First-principles data

tetragonal ZnRh₂Np₂ [P4/mbm, no. 127] by PET-OMat-S (machine-learned potential) => atomic volume 20 Å³ per atom
hexagonal GaNiTa [P-62m, no. 189], -1% biaxial strain in the (0001) plane by PET-OMat-S (machine-learned potential) => atomic volume 14 Å³ per atom
rhombohedral ZrNiO₃ [R-3, no. 148] by rigid-ion Morse (force field) => atomic volume 12 Å³ per atom
TaWMoS6 [Cm] by rev-vdW-DF2 => atomic volume 18 Å³ per atom
MnCo4Ga3 [Pmmm], +0.8% biaxial strain in the (100) plane by PET-OMat-S (machine-learned potential) => atomic volume 12 Å³ per atom
PtIn4 [Im-3m] by DFT (PBEsol) => atomic volume 25 Å³ per atom
K2GeBr4 [I4/mmm] by PET-MAD-S 1.6 (machine-learned potential) => atomic volume 35 Å³ per atom
rhombohedral Zn₂SSe [R3m, no. 160], at 1.5 GPa by DFT (PBEsol) => atomic volume 20 Å³ per atom
TaV3Ir2Co4 [Pmn21] by DFT (r2SCAN) => atomic volume 13 Å³ per atom
tetragonal In₃LiCo₄ [P4/mmm, no. 123] by PET-OMat-S (machine-learned potential) => atomic volume 14 Å³ per atom
tetragonal Al₄InAs₄Sb [I-4m2, no. 119], at 8 GPa by DFT-LDA => atomic volume 22 Å³ per atom
rhombohedral Bi₂Mg₂SrO₈ [R-3, no. 148] by hybrid DFT (HSE06) => atomic volume 14 Å³ per atom
rhombohedral Al₅B₂P₂As₅ [R3m, no. 160], +3% biaxial strain in the (0001) plane by DFT (r2SCAN) => atomic volume 21 Å³ per atom
cubic Ni₃VSe₄ [P-43m, no. 215] by DFT (r2SCAN) => atomic volume 20 Å³ per atom
cubic Rh₂FeGe [Fm-3m, no. 225] by SevenNet-0 (machine-learned potential) => atomic volume 14 Å³ per atom
CSe2 [Pbcn] by rVV10 => atomic volume 29 Å³ per atom
rhombohedral Sn₂MgP₂ [R-3m, no. 166] by hybrid DFT (HSE06) => atomic volume 22 Å³ per atom
chi-Co₃W, +0.8% biaxial strain in the (10-10) plane by DFT (PBEsol) => atomic volume 11 Å³ per atom [expt.: unstrained Co3W (P63/mmc): volume = 11.69 Å³/atom (diffraction)]
orthorhombic Ti₂P [Pnma, no. 62] by DFT (r2SCAN) => atomic volume 15 Å³ per atom [expt.: Ti2P (P-62m): volume = 14.75 Å³/atom (diffraction)]
orthorhombic Pt₃Nb₂ [Immm, no. 71] by PET-MAD-S 1.6 (machine-learned potential) => atomic volume 16 Å³ per atom
CsMg2Cd2As3 [P4mm] by DFT (PBEsol) => atomic volume 27 Å³ per atom
orthorhombic Al₂Ru₃Si [Cmmm, no. 65], +4.5% biaxial strain in the (100) plane by SCAN+rVV10 => atomic volume 13 Å³ per atom
monoclinic ZrHfSeO₅ [Pm, no. 6], -1.5% uniaxial strain along [010] by HSE06+D3 => atomic volume 13 Å³ per atom
monoclinic methyl cyanide (C₂H₃N) [P2₁/c, no. 14], at 3 GPa by r²SCAN+D3(BJ)-ATM => atomic volume 8 Å³ per atom [expt.: C2H3N (P21/c) at ambient pressure: volume = 11.06 Å³/atom (201 K, diffraction)]
rhombohedral Co₃Mn [R-3m, no. 166] by MEAM (force field) => atomic volume 11 Å³ per atom
trigonal SnHf₂SSe₅ [P3m1, no. 156], -2% biaxial strain in the (0001) plane by rev-vdW-DF2 => atomic volume 24 Å³ per atom
Ni2SiO4 [Fd-3m], -1% uniaxial strain along [111] by PET-OMat-S (machine-learned potential) => atomic volume 10 Å³ per atom [expt.: unstrained Ni2SiO4 (Fd-3m): volume = 9.30 Å³/atom (293 K, diffraction)]
tetragonal SnPbSr₂O [P4/mmm, no. 123] by LAK => atomic volume 28 Å³ per atom
orthorhombic MoNb₂O₈ [Cmm2, no. 35], -2.4% uniaxial strain along [010] by DFT (r2SCAN) => atomic volume 14 Å³ per atom
TiAl5TaCr2 [Cm] by DFT (PBEsol) => atomic volume 15 Å³ per atom
trigonal NbTa₅ [P-3m1, no. 164], -0.75% uniaxial strain along [0001] by DFT (r2SCAN) => atomic volume 18 Å³ per atom
triclinic C₆H₄F₈N₂O₆ [P-1, no. 2], +1.6% biaxial strain in the (100) plane by r²SCAN+rVV10 => atomic volume 10 Å³ per atom [expt.: unstrained C6H4F8N2O6 (P-1): volume = 11.69 Å³/atom (293 K, diffraction)]